DFT results

At the PBE level, Ni3Fe (space group Fm-3m, #225) shows a mean atomic volume of 11 A^3/atom. In the lab, Ni3Fe (Pm-3m) shows a volume of 11.14 Å³/atom (diffraction). At the PET-MAD-S 1.6+D3(BJ) (machine-learned potential) level, ordered AgCl0.25I0.75 (space group P3m1, #156) shows a mean atomic volume of 30 A^3/atom. According to PBEsol+D3, CO2 (space group P3121) has a mean atomic volume of 7 A^3/atom. When CO2 (Pa-3) is measured, the volume is 14.82 Å³/atom (150 K, diffraction). According to PBEsol, ordered PbZr0.5Ti0.5O3 (space group I4mm, #107) ((001)-plane biaxial strain: -1.6%) has a mean atomic volume of 13 A^3/atom. According to PBEsol+D3, griceite (lithium fluoride) (uniaxial strain ∥ [001]: +1%) has a mean atomic volume of 8 A^3/atom. Experimentally, unstrained LiF (Fm-3m) has a volume of 8.17 Å³/atom (diffraction). At the PBE level, barium manganese arsenide (BaMn2As2) (space group I4/mmm, #139) (non-spin-polarized) shows a mean atomic volume of 20 A^3/atom. At the PBEsol level, Co3Fe (space group Pm-3m, #221) shows a mean atomic volume of 11 A^3/atom. At the MACE-MPA-0 (machine-learned potential) level, Sc3GaO6 (space group R-3, #148) shows a mean atomic volume of 11 A^3/atom.